At the PBE level, cubic perovskite SnPbO₃ shows a Poisson's ratio (Hill average) of 0.269, a longitudinal speed of sound in a polycrystal of 5.369 km/s, a transverse speed of sound in a polycrystal of 3.020 km/s and an elastic Debye temperature of 415.8 K. At the PW91 level, MgZnIn4O8 (F-43m) shows a Poisson's ratio (Hill average) of 0.318, a longitudinal speed of sound in a polycrystal of 5.926 km/s, a transverse speed of sound in a polycrystal of 3.064 km/s and an elastic Debye temperature of 429.7 K. At the PBEsol level, LiNbO3 (Pm-3m) shows a Poisson's ratio (Hill average) of 0.281, a longitudinal speed of sound in a polycrystal of 9.017 km/s, a transverse speed of sound in a polycrystal of 4.973 km/s and an elastic Debye temperature of 719.1 K. In the lab, LiNbO3 (R3c) shows a Poisson's ratio of 0.25, a longitudinal speed of sound of 6.57 km/s (acoustic velocity for backward Brillouin scattering), a transverse speed of sound of 3.57 km/s and a Debye temperature of 503 K. At the PBEsol level, Cr3PdN (Pm-3m) (remark: doubtful) shows a Poisson's ratio (Hill average) of 0.271, a longitudinal speed of sound in a polycrystal of 7.621 km/s, a transverse speed of sound in a polycrystal of 4.270 km/s and an elastic Debye temperature of 639.0 K. According to r2SCAN, WO3 (Pm-3m) has a Poisson's ratio (Hill average) of 0.274, a longitudinal speed of sound in a polycrystal of 7.916 km/s, a transverse speed of sound in a polycrystal of 4.417 km/s and an elastic Debye temperature of 610.3 K. Experiment gives WO3 (phase not stated) a Debye temperature of 380 K (1 to 55 K, calorimetric, heat capacity). According to PBEsol, L12 NiAu₃ has a Poisson's ratio (Hill average) of 0.424, a longitudinal speed of sound in a polycrystal of 3.567 km/s, a transverse speed of sound in a polycrystal of 1.298 km/s and an elastic Debye temperature of 176.4 K. At the PBE level, cubic perovskite MoPbO₃ (Pm3̄m) shows a Poisson's ratio (Hill average) of 0.379, a longitudinal speed of sound in a polycrystal of 5.285 km/s, a transverse speed of sound in a polycrystal of 2.331 km/s and an elastic Debye temperature of 333.5 K. At the LDA level, zinc-blende AlSb (lattice parameters set to GaSb values) shows a Poisson's ratio (Hill average) of 0.277, a longitudinal speed of sound in a polycrystal of 4.867 km/s, a transverse speed of sound in a polycrystal of 2.704 km/s and an elastic Debye temperature of 296.1 K. Measurements on unstrained AlSb (F-43m) find a longitudinal speed of sound of 4.91 km/s and a transverse speed of sound of 2.84 km/s. Measurements on unstrained AlSb (sphalerite, F-43m) find a Debye temperature of 295 K (300 K). Measurements on unstrained AlSb (zincblende, F-43m) find a Poisson's ratio of 0.33. At the PBEsol level, pyrochlore Lu₂Ge₂O₇ (Fd3̄m) shows a Poisson's ratio (Hill average) of 0.258, a longitudinal speed of sound in a polycrystal of 6.664 km/s, a transverse speed of sound in a polycrystal of 3.808 km/s and an elastic Debye temperature of 570.8 K. At the r2SCAN level, GaN (Fm3̄m) (lattice parameters set to AlN values) shows a Poisson's ratio (Hill average) of 0.257, a longitudinal speed of sound in a polycrystal of 9.579 km/s, a transverse speed of sound in a polycrystal of 5.476 km/s and an elastic Debye temperature of 898.2 K. As measured, GaN (P63mc) has a Poisson's ratio of 0.23 (biaxial strain, survey of literature data, x-ray lattice strain). As measured, unstrained GaN (P63mc) has a transverse speed of sound of 4.44 km/s (from the single-crystal elastic constants). As measured, unstrained GaN (wurtzite, P63mc) has a longitudinal speed of sound of 8 km/s and a Debye temperature of 600 K. At the PBEsol level, cubic TiPbO₃ shows a Poisson's ratio (Hill average) of 0.278, a longitudinal speed of sound in a polycrystal of 6.208 km/s, a transverse speed of sound in a polycrystal of 3.440 km/s and an elastic Debye temperature of 497.6 K. Measurements on TiPbO3 (perovskite, P4mm) find a Poisson's ratio of 0.2 (ceramic, approximate). Measurements on TiPbO3 (P4mm) find a Debye temperature of 337 K (polycrystal, calorimetric, specific heat). According to PBEsol, Cd₄TeSe₃ (P4̄3m) (lattice parameters set to Hg₄TeSe₃ values) has a Poisson's ratio (Hill average) of 0.342, a longitudinal speed of sound in a polycrystal of 3.412 km/s, a transverse speed of sound in a polycrystal of 1.670 km/s and an elastic Debye temperature of 179.0 K. According to PBE, cubic TiBaO₃ has a Poisson's ratio (Hill average) of 0.234, a longitudinal speed of sound in a polycrystal of 7.180 km/s, a transverse speed of sound in a polycrystal of 4.232 km/s and an elastic Debye temperature of 592.8 K. Experimentally, TiBaO3 (P4mm) has a Poisson's ratio of 0.31 (polycrystal), a longitudinal speed of sound of 5.5 km/s (sample density 5.6 g/cm3) and a transverse speed of sound of 3160 m/s, or 3.16 km/s (298 K, poled ceramic, constant D). At the PBE+D3(BJ) level, zinc-blende GaAs shows a Poisson's ratio (Hill average) of 0.252, a Vickers hardness (empirical estimate) of 6.241 GPa, a longitudinal speed of sound in a polycrystal of 4.901 km/s, a transverse speed of sound in a polycrystal of 2.824 km/s and an elastic Debye temperature of 327.5 K. Experimentally, GaAs (F-43m) has a Poisson's ratio of 0.29 (sphalerite), a Knoop hardness of 7.5 GPa, a longitudinal speed of sound of 5150 m/s, a transverse speed of sound of 3.35 km/s (300 K) and a Debye temperature of 344 K (0 K). According to AM05, CTiO₄ (F4̄3m) has a Poisson's ratio (Hill average) of 0.382, a longitudinal speed of sound in a polycrystal of 9.406 km/s, a transverse speed of sound in a polycrystal of 4.106 km/s and an elastic Debye temperature of 543.7 K. At the LDA level, cubic HfSrO₃ shows a Poisson's ratio (Hill average) of 0.249, a longitudinal speed of sound in a polycrystal of 6.655 km/s, a transverse speed of sound in a polycrystal of 3.845 km/s and an elastic Debye temperature of 535.3 K. As measured, HfSrO3 (orthorhombic perovskite, Pnma) has a longitudinal speed of sound of 6118 m/s (ceramic, 298 K, 91% dense, ultrasonic pulse-echo), a transverse speed of sound of 3531 m/s (ceramic, 298 K, 91% dense, ultrasonic pulse-echo) and a Debye temperature of 490 K (ceramic, from elastic constants, 91% dense, ultrasonic pulse-echo). At the optB88-vdW level, B2 RhAl (Pm3̄m) (lattice parameters set to FeRh values) shows a Poisson's ratio (Hill average) of 0.308, a longitudinal speed of sound in a polycrystal of 6.258 km/s, a transverse speed of sound in a polycrystal of 3.296 km/s and an elastic Debye temperature of 460.8 K. According to LDA, SnRbBr₃ (Pm3̄m) has a Poisson's ratio (Hill average) of 0.327, a longitudinal speed of sound in a polycrystal of 3.030 km/s, a transverse speed of sound in a polycrystal of 1.535 km/s and an elastic Debye temperature of 154.1 K. According to PBEsol, SnCdAs₂ (P4̄m2) (remark: doubtful) has a Poisson's ratio (Hill average) of 0.331, a longitudinal speed of sound in a polycrystal of 3.832 km/s, a transverse speed of sound in a polycrystal of 1.927 km/s and an elastic Debye temperature of 211.8 K. In experiments on SnCdAs2 (I-42d), the transverse speed of sound is 2.06 km/s and the Debye temperature is 223 K (from elastic constants). At the PBEsol level, BaCaNb2O6 (Fm-3m) (on the lattice of BaSrNb2O6) shows a Poisson's ratio (Hill average) of 0.301, a longitudinal speed of sound in a polycrystal of 7.113 km/s, a transverse speed of sound in a polycrystal of 3.797 km/s and an elastic Debye temperature of 533.2 K. At the PBEsol level, rock-salt LiBr shows a Poisson's ratio (Hill average) of 0.230, a longitudinal speed of sound in a polycrystal of 3.866 km/s, a transverse speed of sound in a polycrystal of 2.290 km/s and an elastic Debye temperature of 279.3 K. As measured, LiBr (Fm-3m) has a Poisson's ratio of 0.253 (rock salt, 295 K, Hill average of single-crystal elastic constants, ultrasonic pulse), a longitudinal speed of sound of 3.621 km/s (isotropic speed), a transverse speed of sound of 2.059 km/s (rock salt, 300 K, Hill average of single-crystal elastic constants, ultrasonic pulse) and a Debye temperature of 245 K. At the PBEsol level, WRb₂I₆ (Fm3̄m) shows a Poisson's ratio (Hill average) of 0.301, a longitudinal speed of sound in a polycrystal of 2.059 km/s, a transverse speed of sound in a polycrystal of 1.099 km/s and an elastic Debye temperature of 107.5 K. At the GFN1-xTB (tight binding) level, SnSi₃C₄ (P4̄3m) shows a Poisson's ratio (Hill average) of 0.248, a Vickers hardness (empirical estimate) of 17.54 GPa, a longitudinal speed of sound in a polycrystal of 8.818 km/s, a transverse speed of sound in a polycrystal of 5.107 km/s and an elastic Debye temperature of 743.4 K. According to PBEsol, diamond-cubic Ge (Fd-3m) has a Poisson's ratio (Hill average) of 0.212, a Vickers hardness (empirical estimate) of 7.236 GPa, a longitudinal speed of sound in a polycrystal of 4.985 km/s, a transverse speed of sound in a polycrystal of 3.012 km/s and an elastic Debye temperature of 349.4 K. As measured, it has a Poisson's ratio of 0.207 (isotropic average of measured elastic constants), a microindentation hardness of 7.644 GPa, a longitudinal speed of sound of 5400 m/s (low frequency), a transverse speed of sound of 3.1 km/s (293 K) and a Debye temperature of 360 K (diamond type). According to r2SCAN, InOsBa₂O₆ (Fm3̄m) (remark: not the ground state) has a Poisson's ratio (Hill average) of 0.272, a longitudinal speed of sound in a polycrystal of 5.868 km/s, a transverse speed of sound in a polycrystal of 3.283 km/s and an elastic Debye temperature of 451.8 K. According to PBEsol, GaIn₃P₄ (P4̄3m) has a Poisson's ratio (Hill average) of 0.282, a Vickers hardness (empirical estimate) of 5.421 GPa, a longitudinal speed of sound in a polycrystal of 5.037 km/s, a transverse speed of sound in a polycrystal of 2.776 km/s and an elastic Debye temperature of 319.4 K. At the AM05 level, Cu₂Na (Fd3̄m) shows a Poisson's ratio (Hill average) of 0.267, a longitudinal speed of sound in a polycrystal of 4.598 km/s, a transverse speed of sound in a polycrystal of 2.591 km/s and an elastic Debye temperature of 346.6 K. At the r2SCAN level, Hf3N4 (I-43d) shows a Poisson's ratio (Hill average) of 0.400. According to PBE, RhPd₃ (Pm3̄m) has a Poisson's ratio (Hill average) of 0.341, a longitudinal speed of sound in a polycrystal of 4.869 km/s, a transverse speed of sound in a polycrystal of 2.391 km/s and an elastic Debye temperature of 324.0 K. At the PBEsol+D3(BJ) level, InSb (F-43m) (on the lattice of GaSb) shows a Poisson's ratio (Hill average) of 0.434, a longitudinal speed of sound in a polycrystal of 4.248 km/s, a transverse speed of sound in a polycrystal of 1.447 km/s and an elastic Debye temperature of 162.1 K. In experiments on unstrained InSb (F-43m), the Poisson's ratio is 0.298 (isotropic average of measured elastic constants), the longitudinal speed of sound is 3.7 km/s, the transverse speed of sound is 1.91 km/s (293 K) and the Debye temperature is 202 K. At the PBE level, WAgO₃ (Pm3̄m) shows a Poisson's ratio (Hill average) of 0.363, a longitudinal speed of sound in a polycrystal of 5.841 km/s, a transverse speed of sound in a polycrystal of 2.706 km/s and an elastic Debye temperature of 393.6 K. At the LDA level, zinc-blende AlP (F-43m) shows a Poisson's ratio (Hill average) of 0.272, a Vickers hardness (empirical estimate) of 7.112 GPa, a longitudinal speed of sound in a polycrystal of 7.936 km/s, a transverse speed of sound in a polycrystal of 4.444 km/s and an elastic Debye temperature of 541.0 K. Experiment gives it a Knoop hardness of 500 kgf/mm² (zincblende, 300 K) and a Debye temperature of 687 K (300 K).